Simulation summary

Formula & Symmetry & System & Theory & Remark & Theoretical bandgap energy [eV] & experiment \\
\hline
BrClF8Li2 & P-4, tetragonal & - & RS-DDH & - & 7.66 & - \\
BNbSe & R-3m, rhombohedral & - & r2SCAN+rVV10 & - & 0.00 & - \\
AsGa4N2P & Pm, monoclinic & - & WC & - & 0.00 & - \\
BaCuInSi2 & I-4m2, tetragonal & lattice fixed to that of BaCuAlSi2 & LDA (VWN) & - & 0.00 & - \\
HfO8Si2Ti & C222, orthorhombic & under uniaxial strain of -1.5% in the [010] direction & DD-PBE0 & - & 4.77 & - \\
Ba2HfS4 & I4/mmm, tetragonal & biaxially strained by -2.25% in the (001) plane & r²SCAN & - & 1.10 & - \\
Hg3S2Te2Zn & Pmm2, orthorhombic & - & LDA & - & 0.00 & - \\
HgMg2Se8Zn5 & P3m1, trigonal & lattice fixed to that of Mg2HgZn5S8 & HISS & - & 2.35 & - \\
Hg2SeTe3Zn2 & P-4m2, tetragonal & - & PBE0 & - & 1.23 & - \\
CaSnC4N4S4 & C2 & - & SCAN & - & 3.01 & - \\
As4HgMgSi2 & I-4, tetragonal & - & M05-2X & - & 3.62 & - \\
SrMgLa2 & Pmm2 & on the lattice of CaMgLa2 & HSEsol & doubtful: it relaxed to a cell whose proportions differ from the given one's by over 8% & 0.00 & - \\
AsOF & P-1 & at 4 GPa & DD-RSH-CAM & - & 6.21 & - \\
Ag2S4SiSr & I222, orthorhombic & lattice fixed to that of BaAg2SiS4 & HSE & - & 1.84 & unstrained Ag2S4SiSr (tetragonal Ag2BaGeS4 type, I-42m): band gap = 2.08 eV (powder, diffuse reflectance) \\
Hf2N2Zr & R-3m, rhombohedral & - & GGA-PBEsol & - & 0.00 & - \\
CsLaTe2 & R3m, rhombohedral & - & RS-DDH & - & 2.71 & - \\